First-principles data

CuAgHgSnS4 (I-4) / PBEsol+D3(BJ) / energy of mixing from Cu2HgSnS4 and Ag2HgSnS4 in the I-42m structure: -3.140 meV/atom
TaVPd10 (C2/m) / r2SCAN meta-GGA / formation energy: -0.33 eV per atom
YScAl2N4 (C2/m) / DFT-LDA / theoretical smallest direct gap: 1.560 eV
In3AlP3Sb (Pmm2), +2% biaxial strain in the (100) plane / r2SCAN meta-GGA / theoretical band gap: 0.59 eV
Ba2CaPbS4 (P2/m) / HSE06 hybrid DFT / theoretical smallest direct gap: 3.132 eV
AlB4N5 (I-4), +3% biaxial strain in the (001) plane / GFN1-xTB (tight binding) / energy relative to the unstrained cell: 20.85 meV/atom / mean in-plane stress, positive in tension: 15.54 GPa
Pt8NiPd (P4/m), +1.6% biaxial strain in the (001) plane / r2SCAN meta-GGA (remark: doubtful: the run may have ended in a false, metastable or unconverged electronic or spin state) / density of states within about 0.2 eV of the Fermi level: 1.349 states/eV per atom / spin polarisation near the Fermi level: -23.72 % / largest spin moment on one atom: 1.082 μB / energy relative to the unstrained cell: 5.100 meV/atom
CuSc3P2Te2 (P-4m2) / r2SCAN meta-GGA / density: 4.086 g/cm³ / mean distance to the nearest neighbour: 2.582 Å / lattice constant a: 4.697 Å / lattice constant c: 9.497 Å / mean distance from the Sc site to its 4 nearest neighbours: 2.631 Å
Be3ZnSe4 (P-43m), +1% biaxial strain in the (110) plane / PBEsol on HSE06 bands+SOC / electron mobility at 300 K (mean over directions): 181.5 cm²/(V s) / electron mobility at 300 K (in the strained plane, on average): 192.3 cm²/(V s) / electron mobility at 300 K (normal to the strained plane): 159.9 cm²/(V s) / hole mobility at 300 K (mean over directions): 130.8 cm²/(V s) / hole mobility at 300 K (in the strained plane, on average): 88.91 cm²/(V s) / hole mobility at 300 K (normal to the strained plane): 214.5 cm²/(V s)
TaAgAl (Imma) / RPA@r2SCAN / formation energy: 0.02 eV per atom
InGa5P3Sb3 (P3m1) / HSE06 hybrid DFT / shear modulus (Hill average): 36.87 GPa / Young's modulus (Hill average): 92.29 GPa / elastic constant C11: 112.0 GPa / elastic constant C12: 37.43 GPa / elastic constant C13: 30.61 GPa / elastic constant C33: 137.1 GPa
ZnWN2 (P6_3mc) / BEEF-vdW / volume: 10.9 Å³ per atom
K4Cu4Se3S (Imm2) / DFT (PBEsol) (remark: doubtful: the gap is so narrow that the bands may be inverted) / hole mass (harmonic mean over directions): 0.136 m_e
Ti3Zn2Si (P4/mmm) / SevenNet-0 (machine-learned potential) / volume: 14.8 Å³ per atom
MgNb2B6 (P6/mmm) / PET-OMAD-S (machine-learned potential) / shear modulus (Hill average): 182.7 GPa / Young's modulus (Hill average): 429.9 GPa / elastic constant C11: 511.0 GPa / elastic constant C12: 67.16 GPa / elastic constant C13: 130.2 GPa / elastic constant C33: 333.5 GPa
Si2S3O (C2) / r2SCAN meta-GGA / density: 2.260 g/cm³ / mean distance to the nearest neighbour: 1.880 Å / lattice constant a: 9.653 Å / lattice constant b: 5.669 Å / lattice constant c: 5.226 Å / β of the conventional cell: 120.1 °
NbCoNiSi2 (F222) / HSE06 hybrid DFT (remark: doubtful) / highest zone-centre vibration of the computed cell: 551.2 cm⁻¹ / energy of mixing from NbNi2Si2 and NbCo2Si2 in the I4/mmm structure: -36.55 meV/atom
TaTiSi2 (Amm2) / HSE06 hybrid DFT / density of states within about 0.2 eV of the Fermi level: 0.415 states/eV per atom / mean Fermi velocity: 5.060 10⁵ m/s / shear modulus (Hill average): 103.4 GPa / Young's modulus (Hill average): 262.7 GPa / Poisson's ratio (Hill average): 0.270 / longitudinal speed of sound in a polycrystal: 6.406 km/s
MgCdSe2 (P-4m2), +1.5% biaxial strain in the (100) plane / HISS / theoretical band gap: 2.59 eV
AgPtPd2 (P4/mmm) / DFT-LDA / volume: 14.7 Å³ per atom
TlTaF6 (R-3m) / HSE06 hybrid DFT / theoretical band gap: 6.23 eV
Sr4PtPd (C2/m) / DFT (PBEsol) / density: 4.804 g/cm³ / mean distance to the nearest neighbour: 2.962 Å / lattice constant a: 15.71 Å / lattice constant b: 4.342 Å / lattice constant c: 7.499 Å / β of the conventional cell: 118.2 °
Ga5Al3N6As2 (P3m1) / r2SCAN meta-GGA (remark: without LO-TO splitting) / highest zone-center phonon frequency: 725 cm⁻¹
CsRb2At3 (P-3m1), +1% biaxial strain in the (0001) plane / r2SCAN meta-GGA / lowest optical phonon at the zone centre (negative if imaginary): 29.78 cm⁻¹ / mean electronic relative permittivity: 2.879 / long-wavelength refractive index (mean over directions): 1.697 / birefringence (extraordinary less ordinary index): 0.000
huanzalaite (MgWO4), +2.25% shear strain between [100] and [010] / DFT (PBEsol) / static dielectric constant: 13.8 [expt.: unstrained MgWO4 (P2/c): static permittivity = 18 (298 K, eps11 component, 5-500 kHz)]
RbNa5P2 (P3m1) / DFT-LDA / theoretical smallest direct gap: 0.162 eV
BaSbO3 (R-3), -1.5% biaxial strain in the (11-20) plane / HISS+SOC / theoretical band gap: 2.21 eV [expt.: unstrained BaSbO3 (breathing-distorted cubic perovskite, Fm-3m): smallest direct gap = 2.54 eV (powder, 300 K, diffuse reflectance spectroscopy)]
ScZr2HgN (P4/mmm) / DFT (PBEsol) / volume: 17.3 Å³ per atom
Mg2V2O7 (C2/m), -1.5% biaxial strain in the (100) plane / r2SCAN meta-GGA (remark: without LO-TO splitting) / highest zone-center phonon frequency: 947 cm⁻¹
Ir3In2Al (P4/mmm), +3.6% biaxial strain in the (001) plane / r2SCAN+SOC / density of states within about 0.2 eV of the Fermi level: 0.325 states/eV per atom / energy relative to the unstrained cell: 27.34 meV/atom / mean in-plane stress, positive in tension: 6.697 GPa
CaAg3Ga2 (Cmmm) / HSE06 hybrid DFT / lowest optical phonon at the zone centre (negative if imaginary): 50.00 cm⁻¹
Hf4ZrS9Te (P3m1), +1.5% uniaxial strain along [11-20] / r2SCAN+D3(BJ) / volume: 23.4 Å³ per atom